First-principles data

1. Pb₂Cd₂SeTe₃ (Pmmm, No. 47): DFT-r2SCAN energy of formation -0.46 eV per atom
2. Cu-Al compound Cu₂Al₃ (P-3m1, No. 164), +1.6% (0001) biaxial strain: DFT-PBE density of states within about 0.2 eV of the Fermi level 0.292 states/eV per atom, energy relative to the unstrained cell 5.619 meV/atom, mean in-plane stress, positive in tension 3.497 GPa
3. CdSiCS (P3m1, No. 156), -1.5% uniaxial strain parallel to [0001]: DFT-PBE mean electron mass 0.32 electron masses
4. ScIn₂Al₃N₆ (scandium indium aluminum nitride) (P3m1, No. 156): MACE-MPA-0 (machine-learned potential) shear modulus (Hill average) 61.89 GPa, Young's modulus (Hill average) 164.2 GPa, elastic constant C11 266.6 GPa, elastic constant C12 106.5 GPa, elastic constant C13 91.22 GPa, elastic constant C33 308.9 GPa
5. HfZrS₄ (hafnium zirconium sulfide) (Cmmm, No. 65): DFT (LDA) (remark: doubtful: it includes the strain energy of another functional's geometry) energy of formation -1.58 eV per atom
6. Na₂TiO₃ (sodium titanium oxide) (C2/c, No. 15), +1% [001] uniaxial strain, lateral dimensions fixed: DFT-PBEsol (remark: doubtful) hole mass (harmonic mean over directions) 1.430 m_e
7. Fe-Co-Pt compound Fe₃CoPt₄ (C2/m, No. 12), +1% uniaxial strain parallel to [001]: EAM (force field) energy relative to the unstrained cell 0.641 meV/atom, uniaxial stress, positive in tension 1.620 GPa
8. aluminum: DFT-PBE bulk modulus 78 GPa [experimental value: bulk modulus 75 GPa (adiabatic)]
9. hcp silver: r2SCAN+rVV10 (remark: doubtful) mean Fermi velocity 13.86 10⁵ m/s
10. In₂Al₅As₅Sb₂ (R3m, No. 160), -2% (0001) biaxial strain: PET-OMat-S (machine-learned potential) volume 26.2 Å³ per atom
11. Cs₂PtAuO₆ (cesium platinum gold oxide) (Fm-3m, No. 225), under an applied pressure of 10 GPa: DFT-PBE volume 13.9 Å³ per atom
12. Ni-Ag compound Ni₃Ag₄ (I4/mmm, No. 139): EAM (force field) volume 14.9 Å³ per atom
13. Mg₃ZnO₄ (magnesium zinc oxide) (R-3m, No. 166), -0.75% (10-10) biaxial strain: DFT-PBEsol energy relative to the unstrained cell 1.394 meV/atom
14. Co-Pd compound CoPd (P-6m2, No. 187), in the CoFe lattice: DFT-PBE net moment 1.02 μB per atom [experimental value: unstrained CoPd (phase not stated): saturation moment per atom 1.16 μB]
15. BaSrHf2O6 (Fm-3m): DFT-r2SCAN energy of formation -3.73 eV per atom
16. Zn4S3Se (P3m1): Stillinger-Weber (force field) bulk modulus 84 GPa
17. HfTiC₂ (hafnium titanium carbide) (R-3m, No. 166): DFT-PBE energy of formation -0.91 eV per atom
18. Sc-Zr-Pt compound ScZrPt₄ (F-43m, No. 216): PET-OMat-S (machine-learned potential) (remark: without LO-TO splitting) top optical phonon 260 cm⁻¹
19. MgCdPb₂O₄ (magnesium cadmium lead oxide) (P4mm, No. 99): rev-vdW-DF2 mean electron mass 0.69 electron masses
20. Ti-In compound TiIn (P4/mmm, No. 123), +1.5% uniaxial strain parallel to [100]: SevenNet-0 (machine-learned potential) volume 19.2 Å³ per atom
21. Ga₂AlN₃ (gallium aluminum nitride) (P3m1, No. 156), -1.5% uniaxial strain parallel to [11-20]: DFT (LDA) (remark: without LO-TO splitting) top optical phonon 768 cm⁻¹
22. Au-In compound AuIn (P4/mmm, No. 123), +3% uniaxial strain parallel to [001]: DFT-PBEsol (remark: doubtful) mean Fermi velocity 12.10 10⁵ m/s
23. PbSnCl4 (R-3m), -3.6% biaxial strain in the (11-20) plane: DFT-PBE calculated band gap 2.86 eV
24. La2GeSiO7 (Cm): r2SCAN+D3(BJ)-ATM (remark: doubtful) hole mass (harmonic mean over directions) 1.651 m_e
25. V-Mn-Fe compound VMnFe₄ (P-6m2, No. 187), +3% (0001) biaxial strain: DFT-r2SCAN (remark: doubtful) largest spin moment on one atom 3.574 μB
26. ZrSiC₂ (P6₃mc, No. 186): SevenNet-0 (machine-learned potential) lowest optical phonon at the zone centre (negative if imaginary) 68.06 cm⁻¹
27. gamma titanium aluminide: EAM (force field) volume 17.4 Å³ per atom
28. D022 tantalum trialuminide, +1% uniaxial strain parallel to [001]: DFT-r2SCAN density of states within about 0.2 eV of the Fermi level 0.141 states/eV per atom
29. InCu₇O₄ (indium copper oxide) (C2/m, No. 12), -1% (001) biaxial strain: MACE-MPA-0 (machine-learned potential) lowest optical phonon at the zone centre (negative if imaginary) 36.34 cm⁻¹
30. silver iodide (F-43m, No. 216), -3% (001) biaxial strain: PET-OMAD-S (machine-learned potential) volume 33.4 Å³ per atom [experimental value: unstrained AgI (F-43m): volume 34.31 Å³/atom (diffraction)]
31. CrI2O7 (Cmcm): DFT-r2SCAN largest spin moment on one atom 2.220 μB
32. CdZnSe2 (P3m1), on the lattice of CdZnS2: PBE0 calculated smallest direct gap 2.816 eV [experimental value: unstrained CdZnSe2 (alloy, F-43m): band gap 2.1 eV (experimental value quoted from Adachi's 2009 compilation)]